First-principles data

When a N substitutional on O (N_O) (next to 1 Hf and 1 Zr) in Ba2HfO6Zr in #123 (16.7% N) is calculated with GGA-PBEsol, the net spin moment of the cell is 1 μB.

We ran GGA-PBE on Mo3NbTa (11-20) in #160 (6.8 Å film) and found that its density of states within about 0.2 eV of the Fermi level is 1.092 states/eV per atom.

When Zn substituting for In in InGa3Te4 in P3m1 (1 in 4) is calculated with DFT-LDA (remark: doubtful: it includes the strain energy of another functional's geometry), the substitution energy is 0.37 eV.

When Mg substituting for Al (site 3 of 3) in GaAl3N4 in Pm (1 in 12) is calculated with GGA-PBEsol, the calculated widest gap near the Fermi level is 3.333 eV and the calculated gap between filled and empty levels is 0.000 eV. When Al0.75Ga0.25N (alloy, wurtzite, P63mc) is measured, the band gap is 5.25 eV (film, 300 K, deep-UV photoluminescence).

We ran GGA-PBE on Ge3N8Si3 in #174 and found that its calculated band gap is 3.26 eV.

When Janus PtSSe in #156 is calculated with GGA-PBEsol, the mean Fermi velocity is 4.107 10⁵ m/s.

We ran GGA-PBEsol on Cu2Mg in #166 (under -1.5% of biaxial strain in the (111) plane) and found that its lattice constant a is 4.835 Å and its lattice constant c is 12.16 Å.

When TiAg3 in Pm-3m is calculated with GGA-PBEsol, the spin polarisation near the Fermi level is 44.11 % and the largest spin moment on one atom is 1.288 μB.

We ran GGA-PBEsol on Co2Cu3 (001) in #71 (12.6 Å film) and found that its density of states within about 0.2 eV of the Fermi level is 1.084 states/eV per atom, its spin polarisation near the Fermi level is -64.97 % and its largest spin moment on one atom is 1.745 μB.

When a neutral missing Se atom (v_Se) (next to 3 W) in Mo3S6Se2W in #156 (36-atom cell, from the pure elements) is calculated with PBE+D3(BJ), the formation energy is 2.68 eV.

We ran PBE+D3(BJ) on AsBGaSb (11-20) in #160 (3.8 Å film) and found that its electron affinity is 4.03 eV.

When hexagonal close-packed Pd is calculated with r²SCAN, the density of states within about 0.2 eV of the Fermi level is 2.202 states/eV per atom.

When Al4As3InSb2 in #8 is calculated with GGA-PBEsol, the density is 4.365 g/cm³, the mean distance to the nearest neighbour is 2.515 Å, the lattice constant a is 13.94 Å, the lattice constant b is 4.215 Å, the lattice constant c is 10.29 Å and the β of the conventional cell is 119.6 °.

When HfO4Si in #65 is calculated with HSE06@PBE, the calculated band gap is 3.74 eV. In experiments on HfO4Si (amorphous), the band gap is 6.0 eV.

We ran DFT-LDA on the (11-20) surface of GaAlAsSb in R3m (4.1 Å film) and found that its ionization energy is 5.36 eV.

We ran PBEsol+D3 on rock-salt GaN (001) (8.4 Å film) and found that its ionization energy is 4.78 eV. Experiment gives GaN (P63mc) an ionisation energy of 7.5 eV (p-type; sum of electron affinity and band gap).

We ran GGA-PBE on O4SiTi (100) in #65 (9.4 Å film) and found that its surface energy is 0.69 J/m².

We ran SevenNet-0+D3(BJ) (machine-learned potential) on a F substitutional on O (F_O) (6-fold site) in HfO6Sr2Ti in #87 (1 in 18) and found that its substitution energy is 0.18 eV.

We ran PET-OMat-S (machine-learned potential) on Al2C2TiV3 in #156 and found that its volume is 12.5 Å³ per atom.

When a neutral missing Sb atom (v_Sb) (next to 1 Ga and 3 In) in AlGaIn2Sb4 in #6 (32-atom cell) is calculated with GGA-PBE, the mean outward shift of the defect site's first shell of neighbours is -0.285 Å and the largest shift of a host atom is 0.926 Å.

We ran GGA-PBE on a neutral Pd vacancy in PdAs2 in Pa-3 (24-atom cell, As-rich) and found that its formation energy is 2.30 eV.

When HfO6Sr2Zr (100) in #87 (5.7 Å film) is calculated with SevenNet-0 (machine-learned potential), the surface energy is 0.90 J/m².

We ran PBEsol0 on MoO6W in #123 (remark: doubtful: it includes the strain energy of another functional's geometry) and found that its energy of mixing from WO3 and MoO3 in the Pm-3m structure is 1.479 meV/atom.

We ran r²SCAN on L10 NiPd (110) (3.8 Å film) and found that its density of states within about 0.2 eV of the Fermi level is 1.373 states/eV per atom, its spin polarisation near the Fermi level is -77.78 % and its largest spin moment on one atom is 1.055 μB.